Simulation summary

| formula | space group | system | lab value | functional | remark | volume per atom [Å^3/atom] |
|---|---|---|---|---|---|---|
| BaSr₂Ti₃O₉ | Cmmm, no. 65 | - | - | DFT (PBE) | - | 13 |
| Cu₂In₂SSe₃ | C2, no. 5 | +1.5% biaxial strain in the (100) plane | - | DFT-LDA | - | 23 |
| ordered ZnSe₀.₂₅Te₀.₇₅ | P4̄m2, no. 115 | - | - | DFT (PBE) | - | 28 |
| FePt₂Ni | P4/mmm, no. 123 | -2.4% uniaxial strain along [001] | - | MACE-MPA-0 (machine-learned potential) | - | 14 |
| spinel ZnNi₂O₄ | - | +2% biaxial strain in the (111) plane | - | DFT (PBEsol) | - | 10 |
| SrScCu10 | P6/mmm | at 8 GPa | - | CHGNet 0.3.0 (machine-learned potential) | - | 14 |
| CsCl-type MnHg | Pm-3m | - | volume 18.21 Å³/atom (diffraction) | DFT (r2SCAN) | not the ground state | 18 |
| V₂Cr₂O₅F₇ | C2, no. 5 | - | - | PBE+U | - | 13 |
| chalcopyrite LiInTe₂ | - | - | - | DFT (r2SCAN) | - | 33 |
| In2Ga3P5 | R3m | - | - | GFN1-xTB (tight binding) | - | 24 |
| Zn₄PTe₂Br | Pmm2, no. 25 | - | - | DFT (PBE) | - | 27 |
| BiSc₆InN₈ | C2/m, no. 12 | - | - | DFT (PBEsol) | - | 12 |
| Sr2CoMnO5 | P4/mmm | -1.2% uniaxial strain along [001] | - | DFT (PBE) | - | 13 |
| AlBAs2 | R3m | +3% uniaxial strain along [0001] | - | DFT-LDA | - | 18 |
| ordered Cd₀.₅Zn₀.₅O | P3m1, no. 156 | -1.5% biaxial strain in the (0001) plane | - | PET-OMAD-S+D3(BJ) (machine-learned potential) | - | 13 |
| BaSrRu₂O₆ | Amm2, no. 38 | +1.5% uniaxial strain along [100] | - | DFT (PBE) | - | 13 |